Computed values

PBEsol predicts that PdCu4Ni2 (space group #2) (remark: without LO-TO splitting) has a highest Γ-point phonon frequency of 260 1/cm.

SevenNet-0 (machine-learned potential) gives Ba2YAgO4 (space group P4/mmm) (remark: without LO-TO splitting) a highest Γ-point phonon frequency of 559 1/cm.

HSE06 predicts that Sc3Ag2Hg (space group P4/mmm) (remark: without LO-TO splitting) has a highest Γ-point phonon frequency of 219 1/cm.

MEAM (force field) predicts that FeCo4Ni2 (space group #160) (remark: doubtful: the cell isn't fully relaxed; without LO-TO splitting) has a highest Γ-point phonon frequency of 379 1/cm.

MACE-MPA-0 (machine-learned potential) gives CdCu2O3 (space group #65) (remark: without LO-TO splitting) a highest Γ-point phonon frequency of 521 1/cm.

EAM (force field) predicts that FeCo2PtNi4 (space group #47) (remark: without LO-TO splitting) has a highest Γ-point phonon frequency of 307 1/cm.

HSE06 predicts that Ba2Cd4InSi3 (space group #115) (remark: without LO-TO splitting) has a highest Γ-point phonon frequency of 300 1/cm.

PBEsol predicts that K2Au (space group #191) (remark: without LO-TO splitting) has a highest Γ-point phonon frequency of 144 1/cm.

LDA gives carbonyl sulfide (COS) (space group #160) (pressure: 1 GPa) (remark: without LO-TO splitting) a highest Γ-point phonon frequency of 2031 1/cm. Measurements on COS (R3m) find a highest zone-centre phonon of 2004 cm⁻¹ (film, 65 K, infrared transmission at normal incidence).

LDA predicts that RbKHgTe (space group #216) (remark: without LO-TO splitting) has a highest Γ-point phonon frequency of 110 1/cm.

MACE-MPA-0 (machine-learned potential) predicts that NbMnFeGa (space group P-43m) (remark: without LO-TO splitting) has a highest Γ-point phonon frequency of 262 1/cm.

PET-OMAD-S (machine-learned potential) gives AgZn5 (space group #189) (remark: without LO-TO splitting) a highest Γ-point phonon frequency of 221 1/cm.